{"compound": "zinc aluminate spinel", "system": "+1.2% isotropic strain within the (111) plane", "method": "GW (G0W0@r²SCAN)", "computed smallest direct gap [eV]": 6.601}
{"compound": "Ga₂AlN₂P", "space_group": "Imm2, No. 44", "method": "rMS-RPBEl", "remark": "doubtful: the gap is so narrow that the bands may be crossed or inverted", "computed smallest direct gap [eV]": 0.348}
{"compound": "Cs₂SiF₆ (cesium hexafluorosilicate)", "space_group": "Fm3̄m, No. 225", "system": "+1% isotropic strain within the (111) plane", "method": "GW (G0W0@PBEsol)", "computed smallest direct gap [eV]": 10.66}
{"compound": "Cd₃Y₂O₆", "space_group": "R3m, No. 160", "method": "DFT (PBEsol)", "computed smallest direct gap [eV]": 0.971}
{"compound": "C₇H₅Br₂NO₂", "space_group": "P1̄, No. 2", "system": "[001] axis strained uniaxially by -2%", "method": "DD-r²SCANH", "computed smallest direct gap [eV]": 5.072}
{"compound": "SrCaF4", "space_group": "P4/mmm", "system": "-3% biaxial strain in the (001) plane", "method": "r²SCAN+D4", "computed smallest direct gap [eV]": 7.732}
{"compound": "La₂GeCl₂", "space_group": "R3̄m, No. 166", "system": "+0.8% isotropic strain within the (0001) plane", "method": "r²SCAN+D3(BJ)", "computed smallest direct gap [eV]": 0.767}
{"compound": "ZrPtS₃Se", "space_group": "Pm, No. 6", "method": "rev-vdW-DF2", "computed smallest direct gap [eV]": 0.749}
{"compound": "ordered W₀.₅Mo₀.₅SSe", "space_group": "P3m1, No. 156", "method": "DFT-LDA", "computed smallest direct gap [eV]": 1.380, "experiment": "W0.5Mo0.5SSe (alloy, P63/mmc): optical gap 1.74 eV (nanostructure, UV-Vis absorbance)"}
{"compound": "NbSeSH", "space_group": "R3m, No. 160", "method": "AM05", "computed smallest direct gap [eV]": 2.104}
{"compound": "MgV₂O₂F₈", "space_group": "C2/m, No. 12", "system": "+2% isotropic strain within the (001) plane", "method": "HSE06+D3", "computed smallest direct gap [eV]": 5.488, "energy relative to the unstrained cell [meV/atom]": 2.266, "mean in-plane stress, positive in tension [GPa]": 1.556}
{"compound": "CsCuBr₂I", "space_group": "I4/mmm, No. 139", "system": "at the lattice parameters of CsAgBr₂I", "method": "HSE06 hybrid DFT", "computed smallest direct gap [eV]": 0.770}
{"compound": "Cd₄SnSe₅", "space_group": "I4̄, No. 82", "system": "at the lattice parameters of Cd₄ZnSe₅", "method": "r²SCANh", "computed smallest direct gap [eV]": 1.958}
{"compound": "Ca₄PbO₅", "space_group": "I4, No. 79", "method": "r2SCAN meta-GGA", "computed smallest direct gap [eV]": 3.017}
{"compound": "InLiO2", "space_group": "P63/mmc", "system": "on the lattice of YLiO2", "method": "CAM-B3LYP", "computed smallest direct gap [eV]": 5.887}
{"compound": "H₃PO₄ (phosphoric acid)", "space_group": "Cm, No. 8", "system": "under 1 GPa", "method": "DD-RSH-CAM", "computed smallest direct gap [eV]": 11.37}
{"compound": "Li₂BeSnSe₄", "space_group": "I4̄, No. 82", "method": "DD-r²SCANH", "computed smallest direct gap [eV]": 3.290}
{"compound": "CdSc4P4Se", "space_group": "R3m", "method": "DFT (PBEsol)", "computed smallest direct gap [eV]": 1.310}
{"compound": "Cd₄Mg₂SeTe₅", "space_group": "Cm, No. 8", "method": "HSE06 hybrid DFT", "computed smallest direct gap [eV]": 1.912}
{"compound": "CaB2F8", "space_group": "P-3m1", "system": "+0.8% biaxial strain in the (0001) plane", "method": "r²SCAN0", "computed smallest direct gap [eV]": 11.47}
{"compound": "ZrO₂ (zirconia)", "system": "two-dimensional crystal", "method": "HSE06 hybrid DFT", "computed smallest direct gap [eV]": 6.437}
{"compound": "NiPbH6", "space_group": "R-3m", "system": "-2.4% biaxial strain in the (10-10) plane", "method": "HSE06 hybrid DFT", "computed smallest direct gap [eV]": 3.114, "energy relative to the unstrained cell [meV/atom]": 3.478, "mean in-plane stress, positive in tension [GPa]": -2.319}
{"compound": "AgLiWO₄", "space_group": "I4̄, No. 82", "method": "DFT-LDA", "computed smallest direct gap [eV]": 3.072}
{"compound": "ZnGaNO", "space_group": "Pca21", "system": "-3% uniaxial strain along [100]", "method": "WC", "computed smallest direct gap [eV]": 1.263}
{"compound": "Cs₂PbZn₂S₄", "space_group": "C2/m, No. 12", "system": "biaxially strained by +1.6% in the (001) plane, cell otherwise fixed", "method": "HSE06 hybrid DFT", "computed smallest direct gap [eV]": 2.618, "median energy of the optical transitions [eV]": 6.152}
{"compound": "KPH", "space_group": "P1", "system": "-1.5% uniaxial strain along [100]", "method": "HSE06 hybrid DFT", "computed smallest direct gap [eV]": 2.799}
{"compound": "ScInTe₃", "space_group": "Cmc2₁, No. 36", "system": "[100] axis strained uniaxially by -4.5%", "method": "M08-HX", "computed smallest direct gap [eV]": 3.592}
{"compound": "ordered Cd₀.₅Zn₀.₅Se₀.₈₇₅Te₀.₁₂₅", "space_group": "Pmm2, No. 25", "system": "strained +4.5% in shear between [001] and [100]", "method": "evGW@r²SCAN", "computed smallest direct gap [eV]": 1.602}
{"compound": "K₂Cd₂STeSe", "space_group": "Cm, No. 8", "method": "DFT-LDA", "computed smallest direct gap [eV]": 1.142}
{"compound": "Cs₃SbO₄", "space_group": "Imm2, No. 44", "method": "B1WC", "computed smallest direct gap [eV]": 4.269}
{"compound": "Cs3PO2S2", "space_group": "Imm2", "method": "HSE06 hybrid DFT", "computed smallest direct gap [eV]": 4.252}
{"compound": "cesium silver bismuth chloride double perovskite", "method": "HSE06 hybrid DFT", "computed smallest direct gap [eV]": 3.935, "hole mass (harmonic mean over directions) [m_e]": 0.456}